Computed values

[HSE06] cubic CuCoP (space group F-43m): lowest optical phonon at the zone centre (negative if imaginary) = 218.5 cm⁻¹
[r2SCAN+rVV10] tetragonal Ag2WTe4 (space group I-42m): hole mass (harmonic mean over directions) = 0.494 m_e
[AM05] half-Heusler ZrPdGe (space group F-43m) (remark: without LO-TO splitting): highest zone-center phonon = 219 cm⁻¹
[r2SCAN+D3(BJ)-ATM] orthorhombic FrK3I4 (space group Cmmm): volume = 48.0 Å³ per atom
[MS-B86bl] monoclinic CoAlSi (space group P21/m), P = 6 GPa: density of states within about 0.2 eV of the Fermi level = 0.457 states/eV per atom
[LMBJ] tetragonal GaAl4P2As3 (space group I-4m2): hole mass (harmonic mean over directions) = 0.325 m_e
[PBEsol] monoclinic Pb5Se4Te (space group C2/m), under uniaxial strain of +1.5% in the [001] direction, other dimensions fixed (remark: without LO-TO splitting): highest zone-center phonon = 131 cm⁻¹
[r2SCAN] tetragonal TiVSi (space group P4/nmm), under uniaxial strain of +2% in the [100] direction, other dimensions fixed: mean distance to the nearest neighbour = 2.554 Å, shortest distance from V to its first shell of neighbours = 2.517 Å, longest distance from V to its first shell of neighbours = 2.547 Å
[B3LYP] monoclinic SnZrGe2O7 (space group C2): calculated band gap = 4.54 eV
[PET-OMAD-S (machine-learned potential)] tetragonal zinc selenide (space group P42/mnm): volume = 23.5 Å³ per atom; vs experiment: ZnSe (F-43m): volume = 22.76 Å³/atom (diffraction)
[LDA] monoclinic Rb2GaScO4 (space group P2/m) (remark: doubtful: it includes the strain energy of another functional's geometry): formation energy = -2.48 eV per atom
[PBEsol] orthorhombic GaAl3P3Sb (space group Amm2): calculated band gap = 0.34 eV